Within PBE+D3(BJ), HfAsI (P3m1, trigonal) (-1% biaxial strain in the (0001) plane) is found to have a lattice constant a of 3.816 Å, a lattice constant c of 6.379 Å, a density of 7.850 g/cm³, a mean distance to the nearest neighbour of 2.728 Å, a shortest distance from As to its first shell of neighbours of 2.591 Å and a longest distance from As to its first shell of neighbours of 2.591 Å.
Within MACE-MPA-0 (machine-learned potential), Co2NiCu (Imm2) (+1.2% shear strain between [100] and [010]) is found to have an energy relative to the unstrained cell of 0.321 meV/atom and a shear stress of 0.766 GPa.
silicon dioxide (C2, monoclinic) (at 5 GPa) was studied in HSE06@PBE, where its calculated smallest direct gap equals 7.743 eV. As measured, SiO2 (P42/mnm) at ambient pressure has an optical gap of 8.75 eV (single crystal, 290 K, optical absorption threshold).
Within MACE-MPA-0 (machine-learned potential), ordered Hf₀.₇₅Zr₀.₂₅O₂ (P1̄, triclinic) (P-1 order with 41% unlike pairs) is found to have a volume of 11.9 Å³ per atom.
Within PBE, Pt2Si (I4/mmm) is found to have a resistivity times mean free path, ρλ (in the basal plane) of 17.49 10⁻¹⁶ Ω m² and a resistivity times mean free path, ρλ (along c) of 6.552 10⁻¹⁶ Ω m².
Within LDA, Sc₂InN₃ (I4/mmm, tetragonal) is found to have a volume of 11.4 Å³ per atom.
Within r2SCAN, ordered SnS₁.₂₅Se₀.₇₅ (R3m, rhombohedral) (-0.75% uniaxial strain along [1-100]) is found to have a mean transverse strain of 0.173 %.
SrCaRu₂O₆ (Amm2, orthorhombic) was studied in PBEsol, where its volume equals 11.4 Å³ per atom.